First-principles data

DFT (r2SCAN) run on Y12Co6Ge (Im-3) finished: Y 4d projected DOS at the Fermi level (states/eV per Y atom) = 0.47, Co 3d projected DOS at the Fermi level (states/eV per Co atom) = 0.41, Ge 4s projected DOS at the Fermi level (states/eV per Ge atom) = 0.004, Ge 4p projected DOS at the Fermi level (states/eV per Ge atom) = 0.097
DFT (r2SCAN) run on BaPbSi3O9 (P-6c2) finished: distance to the convex hull = 0.0 meV atom⁻¹, energy of cohesion = 5.85 eV per atom, density = 4.68 g/cm3, formation energy with SOC = -2.652 eV per atom
DFT (r2SCAN) run on SrBiRuO6 (P-31c) finished: largest magnetic moment from the spin density integrated over an atomic sphere = 1.46 Bohr magnetons
r²SCAN+U+rVV10 run on RbCuCl3 (Pbcn) finished: mean atomic volume = 24.7 Å3/atom; vs experimental value: volume = 25.63 Å³/atom (diffraction)
DFT (r2SCAN) run on Sc4Co3Ga16 (P4/mmm) finished: mean atoms-in-molecules (AIM) charge on Sc = 1.47 e, mean atoms-in-molecules (AIM) charge on Co = -0.59 e, mean atoms-in-molecules (AIM) charge on Ga = -0.26 e
DFT (r2SCAN) run on Sc2IrPt (P4/mmm) finished: K0 = 165 GPa
DFT (r2SCAN) run on LaYAuZn (P4mm) finished: mean atoms-in-molecules (AIM) charge on La = 1.27 e, mean atoms-in-molecules (AIM) charge on Y = 1.62 e, mean atoms-in-molecules (AIM) charge on Au = -1.67 e, mean atoms-in-molecules (AIM) charge on Zn = -1.22 e
DFT (r2SCAN) run on La2IrPdCu (P4/nmm) finished: ΔHf = -0.60 eV per atom
DFT (r2SCAN) run on Ti4NbRu3 (Pmmm) finished: plasma frequency ωp = 5.10 eV, root-mean-square Fermi velocity = 4.68 ×10⁵ m/s, resistivity–mean free path product (ρλ) = 9.81 ×10⁻¹⁶ Ω m², smallest intraband plasma frequency = 4.05 eV, largest intraband plasma frequency = 5.83 eV, ρλ along the most favorable axis = 7.50 ×10⁻¹⁶ Ω m²
DFT (r2SCAN) run on CeCuSn (P6_3mc) finished: K0 = 68 GPa
DFT (r2SCAN) run on CaNiBN (P4/nmm) finished: mean atomic volume = 11.7 Å3/atom
DFT (r2SCAN) run on Rb2CmTe3O12 (C2/m) finished: electron effective mass m* = 12.00 m_0
r²SCAN+rVV10 run on Sr3Ca3SnS8 (R-3m), 119Sn Mössbauer spectrum finished: Sn isomer shift relative to CaSnO3 or SnO2 = 1.07 mm/s, quadrupole splitting ΔEQ of Sn = -0.04 mm/s, electric field gradient Vzz at Sn = 0.52 ×10²¹ V/m², Sn-site field-gradient asymmetry parameter = 0.00
DFT (r2SCAN) run on Y2AuGa (Amm2) finished: K0 = 80 GPa
r²SCAN+rVV10 run on C6H4Cl3N (P2_1) finished: mean atomic volume = 12.7 Å3/atom; vs experimental value: volume = 13.11 Å³/atom (100 K, diffraction)
r²SCAN+U run on K5V3F14 (Cccm) finished: ΔHf = -3.21 eV per atom
DFT (r2SCAN) run on ScNiRhIn (F-43m) finished: computed band gap = 0.00 eV
DFT (r2SCAN) run on Ba7Mg (Fm-3m) finished: mean atomic volume = 59.5 Å3/atom
DFT (r2SCAN) run on Pd6Cu2Al (Fmmm) finished: mean Pd Bader volume = 16.4 Å³, mean Cu Bader volume = 10.8 Å³, mean Al Bader volume = 5.6 Å³
r²SCAN+rVV10 run on Gd2H2Br3Cl (P3m1) finished: ΔHf = -1.82 eV per atom
r²SCAN+U+rVV10 run on Fr2MnBr6 (Fm-3m) finished: mean atoms-in-molecules (AIM) charge on Fr = 0.86 e, mean atoms-in-molecules (AIM) charge on Mn = 1.45 e, mean atoms-in-molecules (AIM) charge on Br = -0.53 e
DFT (r2SCAN) run on Ba5In6 (P-6m2) finished: K0 = 27 GPa
DFT (r2SCAN) run on Ba3SrAm2Ir2O12 (P-4), 193Ir Mössbauer spectrum finished: isomer shift at Ir nuclei with respect to a metallic Ir absorber = -0.76 mm/s
DFT (r2SCAN) run on ScZr2C2 (Immm) finished: ΔHf = -0.77 eV per atom